- ordered Cs0.25Rb0.75BrF (space group Amm2, orthorhombic): HSE06 mean interatomic distance between cesium and its 5 nearest neighbouring atoms 2.965 angstrom
- ordered BeHg4Se3Te0.5S1.5 (space group C2, monoclinic): HSE06 (remark: doubtful: it includes the strain energy of another functional's geometry) E_mix (ref. BeHg4Se3Te2 and BeHg4Se3S2, both Imm2) 4.623 meV per atom
- GaAuTe2 (space group I-42d, tetragonal): WC (remark: doubtful: it includes the strain energy of another functional's geometry) formation energy per atom -0.20 eV per atom
- InCu3 (space group I4/mmm, tetragonal), (100) facet, 9.5 Å slab: r²SCAN+SOC work function 4.39 eV
- GaS (space group R-3m, rhombohedral), Ir replacing S (Ir_{S}), substitution level 1/14: HSE06 calculated largest spacing between adjacent energy levels near the Fermi level 1.839 eV, calculated gap between the highest occupied and lowest unoccupied levels 0.000 eV; vs experimental value: GaS (3-layer polytype, R-3m): band gap 2.55 eV (film, room-temperature photoluminescence)
- A15 AuTa3, Nb replacing Au (Nb_{Au}), 6.25% Nb substitution: BEEF-vdW density of states N(E) averaged over approximately EF ± 0.4 eV 1.070 states/eV per atom
- PdNbGe (space group Pnma, orthorhombic): r2SCAN calculated electronic band gap 0.00 eV
- AuPt12Sb3 (space group P4/mmm, tetragonal), neutral Sb interstitial (Sb_{i}), 32-atom cell, μi = μi(pure element): OFR2 (remark: doubtful: it includes the strain energy of another functional's geometry) defect formation energy 6.29 eV
- ordered Mg0.5Zn0.5S (space group I-42d, tetragonal), (110) facet, 7.8 Å slab: r²SCAN+D4 ionisation energy 6.52 eV
- Sb6STe8 (space group Cm, monoclinic), two-dimensional crystal, 2 ML: LDA (remark: doubtful) ionisation energy 5.30 eV
- VTa2Si2 (space group P4/mbm, tetragonal): PET-OMat-S (machine-learned potential) (remark: without LO-TO splitting) highest-frequency Γ mode without LO–TO splitting 488 cm-1
- ordered LaIn0.5Ga0.5 (space group P4/mmm, tetragonal), (110) facet, 10.7 Å slab: MS-PBEl work function 2.75 eV
- Ga3RhSc2 (space group P63/mmc, hexagonal), (10-10) facet, 13.6 Å slab: optB88-vdW density of states N(E) averaged over approximately EF ± 0.2 eV 0.568 states/eV per atom
- Cr2LaSi2C (space group P4/mmm, tetragonal): PBEsol+DMFT max. long-lived d moment (PM state) 0.627 μB, max. d-shell μ_inst 1.991 μB
- Cd5HgTe6 (space group P1), neutral Te vacancy (site 2 of 6), 24-atom cell, from the pure elements: r2SCAN defect formation energy 1.91 eV
- Sn2Pb3S3Te2 (space group Cm, monoclinic), Se replacing S (Se_{S}) (next to 5 Pb and 1 Sn), substitution level 1/9: r2SCAN ΔE_sub -0.01 eV